First-principles data

* Sc<sub>2</sub>SbTe in P-6m2: r²SCAN ρ 5.431 g/cm3, mean nearest-neighbour (NN) spacing 2.946 Å, lattice parameter along the a axis 4.184 Å, c-axis lattice parameter 6.843 Å, avg. NN distance at the Te site (6 neighbors) 2.990 Å
* MgB<sub>2</sub>SeS<sub>3</sub> in Cm: r²SCAN cell volume per atom 18 Å3/atom
* Al<sub>6</sub>Zn<sub>2</sub>Rh in P-62m: HSE elastic stiffness c44 17.24 GPa, ν (Hill average) 0.328, longitudinal sound velocity v<sub>l</sub> (polycrystalline) 5.405 km/s, polycrystalline shear wave velocity 2.736 km/s, Debye temperature (elastic) 365.9 K
* MgSr<sub>5</sub>N<sub>2</sub>Sb<sub>2</sub> in I4/mmm: HSE electron band mass 0.14 m_0
* HgCdTe<sub>2</sub> in Pmm2: r²SCAN enthalpy of formation -0.4 eV atom⁻¹
* In<sub>3</sub>PtLa in I4mm, -1% biaxial strain parallel to (001): r²SCAN lattice parameter along the a axis 4.480 Å, c-axis lattice parameter 12.30 Å, ρ 9.122 g/cm3, mean nearest-neighbour (NN) spacing 2.825 Å, smallest first-neighbour distance of indium 2.616 Å, longest In–neighbour distance in the first coordination sphere 3.168 Å
* AlLaSeS in Pm, +1.6% biaxial strain parallel to (001): GGA-PBEsol total energy per atom referenced to zero strain 4.454 meV/atom, average in-plane stress (tensile positive) 1.916 GPa
* HgTi<sub>2</sub>Cl<sub>4</sub> in C2/m, under 0.5 GPa pressure: rVV10 cell volume per atom 24 Å3/atom
* In<sub>3</sub>TlH<sub>4</sub>Se<sub>4</sub> in P1: HSE06+D3(BJ) electron band mass 0.26 m_0
* ZnCu<sub>2</sub>GeSe<sub>2</sub>STe in P1: PBEsol+D3(BJ) (remark: doubtful: it includes the strain energy of another functional's geometry) enthalpy of mixing ΔH<sub>mix</sub> from the Cm end members Cu<sub>2</sub>ZnGeS<sub>3</sub>Te and Cu<sub>2</sub>ZnGeSe<sub>3</sub>Te 3.210 meV/atom
* NbP in Pnma: GGA-PBEsol softest optical mode frequency at q = 0 (negative if unstable) 131.7 cm⁻¹
* MoHf<sub>3</sub> in Immm: GGA-PBEsol cell volume per atom 20 Å3/atom
* NaAg2AlF6 in R-3: r²SCAN enthalpy of formation -2.7 eV atom⁻¹
* ZnWN2 in P63mc: r²SCAN softest optical mode frequency at q = 0 (negative if unstable) 50.00 cm⁻¹
* Ga<sub>2</sub>ZnCa in R-3m: PET-OMAD-S (machine-learned potential) elastic stiffness c44 30.45 GPa, ν (Hill average) 0.249, longitudinal sound velocity v<sub>l</sub> (polycrystalline) 4.191 km/s, polycrystalline shear wave velocity 2.422 km/s, Debye temperature (elastic) 293.1 K
* Bi<sub>3</sub>AlGa<sub>2</sub> in Pmm2: PET-OMAD-S (machine-learned potential) B<sub>0</sub> 40 GPa
* Al<sub>4</sub>NbZr in F-43m, -0.5% biaxial strain parallel to (001): PBEsol+DMFT largest screened d-shell local moment in the paramagnetic phase 0.100 μ_B, max. instantaneous d moment 1.743 μ_B, quasiparticle mass enhancement 1.043
* Ti<sub>2</sub>Si<sub>3</sub> in Fdd2: r²SCAN electron-phonon coupling strength λ 0.571, electron mean free path λ (300 K) 3.533 nm
* Mo<sub>2</sub>Y<sub>5</sub>LaO<sub>12</sub> in P1: WC (remark: doubtful: it includes the strain energy of another functional's geometry) enthalpy of mixing ΔH<sub>mix</sub> from the R-3 end members Y<sub>3</sub>MoO<sub>6</sub> and La<sub>3</sub>MoO<sub>6</sub> 6.369 meV/atom
* PdNbTa in P4/nmm: optPBE-vdW DOS near E<sub>F</sub> (about ±0.4 eV) 0.788 states/eV per atom
* Zn<sub>2</sub>Rb<sub>2</sub>OSe<sub>2</sub> in C2/m: HSE maximum phonon frequency at Γ (simulation cell) 650.1 cm⁻¹
* Ca2OBrI in C2/m, monoclinic: r2SCAN+D4 (remark: without LO-TO splitting) top zone-centre optical mode 516 cm⁻¹
* NbAlO<sub>4</sub> in P2<sub>1</sub>/c: SevenNet-0 (machine-learned potential) enthalpy of formation -2.7 eV atom⁻¹
* AlRuBiLaO<sub>6</sub> in R3, under 3 GPa pressure: GGA-PBEsol net spin moment 0.1 μB per atom
* Pb<sub>5</sub>CdS<sub>2</sub>Se<sub>4</sub> in P1: MACE-MPA-0 (machine-learned potential) cell volume per atom 29 Å3/atom
* AlCo<sub>2</sub>Si<sub>3</sub> in Pn-3m: LDA calculated E<sub>g</sub> 0.0 eV
* Ba2Sr2SbBr5 in Immm: r2SCAN+D3(BJ)-ATM calculated E<sub>g</sub> 1.7 eV
* ScLaO<sub>3</sub> in P2<sub>1</sub>/m: HSE calculated E<sub>g</sub> 5.3 eV; vs measured: ScLaO3 (Pnma): band gap = 6.0 eV (onset of optical conductivity)
* Sn<sub>2</sub>Zn<sub>4</sub>CdMg<sub>5</sub> in I4/mmm: r²SCAN softest optical mode frequency at q = 0 (negative if unstable) 26.69 cm⁻¹
* Ti<sub>3</sub>ZrN<sub>2</sub> in Imma, under 8 GPa pressure: PET-OMat-S (machine-learned potential) cell volume per atom 13 Å3/atom
* PdTlRbF<sub>3</sub>Br in Pm, +2% biaxial strain parallel to (001): GGA-PBEsol (remark: without LO-TO splitting) top zone-centre optical mode 504 cm⁻¹
* Ba2InAlO5 in Imma: GGA-PBEsol softest optical mode frequency at q = 0 (negative if unstable) 72.35 cm⁻¹